GGA-PBEsol gives a two-dimensional crystal of Ti2WSSe5 (remark: doubtful: it includes the strain energy of another functional's geometry) an enthalpy of formation of -0.85 eV atom⁻¹.
RPBE gives a sheet of FePTe3 in C2/m (1 layer) a work function of 4.57 eV.
LDA predicts that a (100)-oriented surface of MnP-type NiGe (film thickness 7.9 Å) has a surface energy γ of 2.20 J m⁻².
GGA-PBEsol predicts that Hg3ZnS2Te2 in Cm has a crystal density of 7.338 g cm⁻³, a ⟨dNN⟩ of 2.528 Å, a lattice parameter along the a axis of 14.34 Å, a b of 4.264 Å, a cell length c of 7.425 Å and a conventional unit-cell parameter β of 100.5 deg.
r²SCAN gives a two-dimensional crystal of CoBr2 a net magnetic moment μ of 1.00 Bohr magnetons per atom.
GGA-PBEsol gives a (101)-oriented surface of tetragonal GeO2 (film thickness 9.7 Å) an ionization potential of 7.34 eV.
GGA-PBE predicts that In3GaN4 in P-43m has a mean atomic volume of 14.9 A^3/atom.
GFN1-xTB (tight binding) predicts that Sb_Si (next to 4 Si) in ordered Si0.5Ge0.5 in P-3m1 (substituted fraction x = 1/16) has a calculated energy separation between the highest filled and lowest empty states of 0.000 eV.
r²SCAN gives Cr substituting for Pt in Sn2PtS5Se in P3m1 (1 in 4) (remark: doubtful) a net spin magnetic moment per cell of 2 Bohr magnetons.
GGA-PBEsol gives a neutral O vacancy (next to 4 Mg and 2 Zn) in Mg4ZnO5 in I4/m (40-atom cell, from the pure elements) a defect formation energy of 5.70 eV.
GGA-PBE predicts that a (001)-oriented surface of pyrite-type PdSe2 (film thickness 12.5 Å) has a ⟨dNN⟩ of 2.479 Å, a height difference between the highest and lowest nuclei in the film of 11.08 Å and a smallest interatomic separation of 2.408 Å.
GGA-PBE predicts that WSiC2 in R3m has an elastic modulus C13 of 115.5 GPa, an elastic modulus C33 of 437.3 GPa, an elastic modulus C44 of 82.65 GPa, a VRH Poisson's ratio of 0.277, a longitudinal acoustic velocity (polycrystalline average) of 6.710 km/s and an aggregate shear-wave velocity VS of 3.725 km/s.
GGA-PBEsol gives V_Ir⁰ (site 3 of 4) in Ir7Pt in Cmmm (supercell of 32 atoms, under iridium-rich conditions) a defect formation energy of 1.79 eV.
r²SCAN predicts that Si2CGe in R3m has a DOS near EF (about ±0.4 eV) of 0.195 states/eV per atom.
r²SCAN gives cubic BaSnO3 in Pm-3m a shear modulus (VRH average) of 102.6 GPa, a Hill Young's modulus EH of 253.2 GPa, an elastic modulus C11 of 293.8 GPa, an elastic modulus C12 of 90.59 GPa, an elastic modulus C44 of 103.3 GPa and a VRH Poisson's ratio of 0.234. In the lab, it shows a shear modulus of 99.9 GPa (cubic, ceramic), a Young's modulus of 244 GPa (powder, ultrasonic pulse-echo) and a Poisson's ratio of 0.221 (polycrystal, 95% dense, ultrasonic pulse-echo).
SevenNet-0 (machine-learned potential) gives the (100) surface of LaNi2Si2 in I4/mmm (6.1 Å film) a surface energy γ of 1.11 J m⁻².
SevenNet-l3i5 (machine-learned potential) gives WMoGeSi3 in Amm2 a mean atomic volume of 14.1 A^3/atom.
GGA-PBE predicts that YGa2AlN4 in Cmm2 has a CBM effective mass of 0.22 m0.
GGA-PBEsol predicts that a film, in (11-20) orientation, of BeSiP2 (roughly 11 angstroms thick, using the ordered phase's crystallographic axes) has an ionization potential of 5.27 eV.
PBE0@PBE gives a two-dimensional crystal of HfSSe in P3m1 (1L) (remark: doubtful: the k-mesh, or the interpolation on it, may be too coarse) an electron affinity (EA) of 4.30 eV.
LDA gives ordered Ta0.5Nb0.5C in P4/mmm a DOS near EF (about ±0.2 eV) of 0.333 states/eV per atom and a mean Fermi velocity ⟨vF⟩ of 8.703 10⁵ m/s.
GGA-PBEsol predicts that C49-TiSi2 has an enthalpy of formation of -0.66 eV atom⁻¹. Experimentally, TiSi2 (Fddd) has a formation enthalpy of -42.9 kcal/mol (298 K).
LAK predicts that a (001)-oriented surface of wolframite NiWO4 (film thickness 5.0 Å) has a net magnetic moment μ of 0.33 Bohr magnetons per atom.
PET-OMat-S (machine-learned potential) gives the (100) surface of FeNi6 in C2/m (8.2 Å film) a surface energy γ of 2.34 J m⁻².